DFT results

crystal & space group & case & functional & remark & result & expt. \\
\hline
HgCoC$_{4}$N$_{4}$Se$_{4}$ & I$\bar{4}$ & +1.6% (001) biaxial strain & LDA & - & maximum spin magnetic moment on a single atom 2.376 μB & - \\
intermetallic Fe$_{3}$Ni$_{5}$ & Cmmm & - & r2SCAN & - & mean atomic volume 11.0 Å^3/atom & - \\
calcium rhodium aluminum oxide Ca$_{2}$RhAlO$_{6}$ & C2/m & - & r2SCAN & - & net magnetization 0.20 μ_B/atom & - \\
table salt & R3m & - & PBEsol & - & density 1.656 g/cm3; average nearest-neighbour interatomic distance 2.670 Å; cell length a 4.422 Å; unit-cell edge length c 41.52 Å; average distance from the Na site to its 4 nearest neighbors 2.672 Å & NaCl (halite, Fm-3m): density = 2.16 g/cm³ (298 K) \\
ZrCo3Ge2Si2 & Pm & - & MACE-MPA-0 (machine-learned potential) & - & lowest optical phonon frequency at Γ (imaginary shown as negative) 85.70 cm⁻¹ & - \\
intermetallic Cr$_{7}$Ru & I4/mmm & - & optB86b-vdW+SOC & doubtful: a missing or small moment may come from starting with too little spin, or none & average DOS within approximately ±0.2 eV of the Fermi level 1.337 states/eV per atom; maximum spin magnetic moment on a single atom 0.001 μB & - \\
TaWMo$_{4}$CuIr & Pmm2 & - & r2SCAN & - & average DOS within approximately ±0.2 eV of the Fermi level 1.085 states/eV per atom & - \\
intermetallic Mo$_{3}$Co$_{2}$Ni & P$\bar{6}$m2 & in the unit cell of Mo$_{3}$Ru$_{2}$Ni & vdW-DF-C09 & - & net magnetization 0.17 μ_B/atom & - \\
H$_{2}$NiO$_{2}$ & C2/m & - & SCAN & - & maximum spin magnetic moment on a single atom 1.697 μB & H2NiO2 (beta, brucite type, P-3m1): ordered moment = 2 μB (powder, for Ni, neutron diffraction) \\
strontium cobalt nickel phosphide SrCoNiP$_{2}$ & F222 & F222 configuration & PBEsol & - & average DOS within approximately ±0.4 eV of the Fermi level 0.780 states/eV per atom; DOS spin polarization near E$_{F}$ -1.61 %; maximum spin magnetic moment on a single atom 0.198 μB; total energy with respect to the I$\bar{4}$m2-ordered phase -7.299 meV per atom & - \\
Hg4SSeTe2 & C2/m & - & vdW-DF2 & - & theoretical band gap E$_{g}$ 0.00 eV & - \\
C$_{4}$H$_{20}$B$_{4}$F$_{2}$N$_{2}$O$_{6}$ & P$\bar{1}$ & under 3 GPa pressure & r²SCAN+D3(BJ)-ATM+SOC & - & mean atomic volume 7.1 Å^3/atom & - \\
CuAgCdSnSe2Te2 & P1 & - & PET-MAD-S 1.6 (machine-learned potential) & - & mean atomic volume 29.0 Å^3/atom & - \\
cadmium yttrium gallium oxide CdY$_{2}$GaO & P4/mmm & - & HSE06 & - & average DOS within approximately ±0.2 eV of the Fermi level 0.372 states/eV per atom & - \\
wolframite InTaO4 & P2/c & -1% uniaxial strain along [100] & PET-OMat-S (machine-learned potential) & - & strain energy 0.516 meV per atom; tension-positive uniaxial stress -1.300 GPa & - \\
calcium ferrite-type CaAl$_{2}$O$_{4}$ & Pnma & +3% (001) biaxial strain, out-of-plane dimension fixed & rigid-ion Morse (force field) & - & strain energy 24.45 meV per atom; mean in-plane stress σ$_{∥}$ (positive = tensile) 12.85 GPa & - \\
La$_{5}$As$_{4}$Bi & I4/mmm & - & HSE06 & - & average DOS within approximately ±0.2 eV of the Fermi level 0.041 states/eV per atom & - \\
intermetallic Sc$_{5}$Al$_{3}$ & I4/mcm & - & PET-OMat-S (machine-learned potential) & - & lowest optical phonon frequency at Γ (imaginary shown as negative) 94.95 cm⁻¹ & - \\
ordered Hf$_{0.5}$Ti$_{0.5}$O$_{2}$ & Cmmm & in the unit cell of HfGeO$_{4}$ & HSE06 & - & theoretical band gap E$_{g}$ 3.92 eV & Hf0.5Ti0.5O2 (orthorhombic, Pbcn): optical gap = 3.42 eV (nanostructure, nanocrystalline sputtered film, allowed indirect transition, optical transmission) \\
Ni$_{7}$Ge$_{2}$Si$_{2}$ & P3m1 & under 6 GPa pressure & MACE-MPA-0 (machine-learned potential) & - & mean atomic volume 11.7 Å^3/atom & - \\
Mn2Fe5Co & Imm2 & - & PBEsol & - & mean atomic volume 9.9 Å^3/atom & - \\
Ca4HgSn2 & R-3m & - & HSE06 & doubtful: the gap is so narrow that the bands may be crossed or inverted & theoretical smallest direct gap 0.794 eV & - \\
intermetallic Ir$_{2}$Ni & Cmcm & - & PBEsol & - & density 18.95 g/cm3; average nearest-neighbour interatomic distance 2.619 Å; cell length a 3.692 Å; cell parameter along the b axis 11.30 Å; unit-cell edge length c 3.723 Å & - \\
barium manganese oxide Ba$_{2}$MnO$_{3}$ & P$\bar{3}$m1 & under 16 GPa pressure & r2SCAN & doubtful: two programs disagree under PBEsol & theoretical band gap E$_{g}$ 0.40 eV & - \\
V3CuN & Pm-3m & - & PBEsol & - & mean atomic volume 11.5 Å^3/atom & - \\
copper vanadium fluoride CuVF$_{6}$ & R$\bar{3}$ & - & LDA & doubtful: it includes the strain energy of another functional's geometry & ΔH$_{f}$ -2.54 eV/atom & - \\
yttrium indium nitride Y$_{3}$In$_{2}$N$_{5}$ & Immm & - & rSCAN & - & CBM effective mass 0.18 m_e & - \\
Cd8SSe2Te5 & Pmm2 & - & HSE06 & - & mean atomic volume 32.3 Å^3/atom & - \\
Hg3ZnSTe3 & R3m & - & r2SCAN & - & ΔH$_{f}$ -0.29 eV/atom & - \\
cesium lithium cadmium selenide CsLiCdSe$_{2}$ & P2/c & - & HSE06 & - & density 4.657 g/cm3; average nearest-neighbour interatomic distance 2.886 Å & - \\
Li$_{2}$Ta$_{2}$SeTe$_{3}$ & P3m1 & - & WC & - & directionally averaged hole effective mass (harmonic mean) 0.809 m_e & - \\
stannite Cu2ZnGeSe4 & I-42m & +2% uniaxial strain along [110] & r2SCAN & - & average transverse strain -0.598 % & - \\